{"formula": "KCuVN2 (potassium copper vanadium nitride)", "sg": "P-4m2, no. 115", "case": "uniaxial [110] strain of -2%", "xc": "DFT (PBE)", "magnetic moment per atom [μB per atom]": 0.2}
{"formula": "SrP2V2O8", "sg": "R-3", "xc": "PBE+U", "magnetic moment per atom [μB per atom]": 0.0}
{"formula": "Fe-Pt compound Fe4Pt", "sg": "R-3m, no. 166", "xc": "BLYP", "magnetic moment per atom [μB per atom]": 2.3}
{"formula": "K2AgCoF6 (potassium silver cobalt fluoride)", "sg": "Fm-3m, no. 225", "case": "-0.5% isotropic strain within the (001) plane", "xc": "DFT (PBE)", "remark": "doubtful: the cells may differ in a second way, such as a distortion that only some of them made, so their differences needn't come from the stated change", "magnetic moment per atom [μB per atom]": 0.3}
{"formula": "Fe-Co-Mn-Ni compound FeCoMnNi", "sg": "Pmmm, no. 47", "case": "uniaxial [100] strain of +2%", "xc": "DFT (PBE)", "magnetic moment per atom [μB per atom]": 1.1, "observed": "unstrained FeCoMnNi (fcc, Fm-3m): saturation moment per atom = 0.19 μB (as-cast, not at 0 K)"}
{"formula": "Mn3B (manganese boride)", "sg": "Cmcm, no. 63", "case": "with the lattice vectors of Re3B", "xc": "DFT (PBEsol)", "magnetic moment per atom [μB per atom]": 2.1}
{"formula": "K4MoPtF12 (potassium molybdenum platinum fluoride)", "sg": "R-3m, no. 166", "xc": "PBE+U", "magnetic moment per atom [μB per atom]": 0.1}
{"formula": "CsVSiO4", "sg": "P63", "xc": "PBE+U", "magnetic moment per atom [μB per atom]": 0.3}
{"formula": "Ta3VS10 (tantalum vanadium sulfide)", "sg": "P4mm, no. 99", "xc": "DFT (PBEsol)", "magnetic moment per atom [μB per atom]": 0.1}
{"formula": "Pb2TiNbO6 (lead titanium niobium oxide)", "sg": "P4/mmm, no. 123", "xc": "DFT (PBE)", "remark": "doubtful", "magnetic moment per atom [μB per atom]": 0.0}
{"formula": "Fe-Pd compound FePd", "sg": "R-3m, no. 166", "xc": "DFT-LDA", "magnetic moment per atom [μB per atom]": 1.6, "observed": "Fe0.5Pd0.5 (alloy, Fm-3m): saturation moment per atom = 1.586 μB"}
{"formula": "HfTiV2O8 (hafnium titanium vanadium oxide)", "sg": "C222, no. 21", "xc": "DFT (PBE)", "magnetic moment per atom [μB per atom]": 0.2}
{"formula": "Fe2AsCl", "case": "atomically thin sheet", "xc": "vdW-DF-cx", "magnetic moment per atom [μB per atom]": 1.2}
{"formula": "Sr3Eu2Rh14B10 (strontium europium rhodium boride)", "sg": "Fmmm, no. 69", "xc": "PBE+U", "magnetic moment per atom [μB per atom]": 0.5}
{"formula": "V4NiSn", "sg": "P4/mcc", "xc": "DFT (PBE)", "magnetic moment per atom [μB per atom]": 0.1}
{"formula": "NaCoGeO4", "sg": "P6_222, no. 180", "xc": "r2SCAN meta-GGA", "magnetic moment per atom [μB per atom]": 0.2}
{"formula": "μ-phase Ta7Fe6", "case": "AFM, alternating (0001) planes", "xc": "DFT (PBE)", "magnetic moment per atom [μB per atom]": 0.0}
{"formula": "Mn-Sn compound MnSn2", "sg": "I4/mcm, no. 140", "xc": "DFT (PBEsol)", "magnetic moment per atom [μB per atom]": 0.7}
{"formula": "RuFeCl6", "case": "sheet", "xc": "HSE06 hybrid DFT", "remark": "doubtful", "magnetic moment per atom [μB per atom]": 0.5}
{"formula": "VCl2I2", "sg": "Cmmm, no. 65", "xc": "rev-vdW-DF2", "magnetic moment per atom [μB per atom]": 0.2}
{"formula": "Co-Cu compound Co2Cu3", "sg": "R-3m, no. 166", "case": "+3% isotropic strain within the (0001) plane", "xc": "DFT-LDA", "magnetic moment per atom [μB per atom]": 0.6}
{"formula": "trigonal FePO4", "case": "-1.5% isotropic strain within the (11-20) plane", "xc": "SCAN", "remark": "not the ground state", "magnetic moment per atom [μB per atom]": 0.8}
{"formula": "γ′-Ni3Ga", "xc": "LAK", "magnetic moment per atom [μB per atom]": 0.3, "observed": "Ni3Ga (Pm-3m): saturation moment per atom = 0.122 μB (doped with 1 at.% Fe; printed per Fe atom, magnetization)"}
{"formula": "CuMn2BiSe4 (copper manganese bismuth selenide)", "sg": "Cm, no. 8", "case": "uniaxial [010] strain of +1%", "xc": "DFT (PBEsol)", "magnetic moment per atom [μB per atom]": 0.0}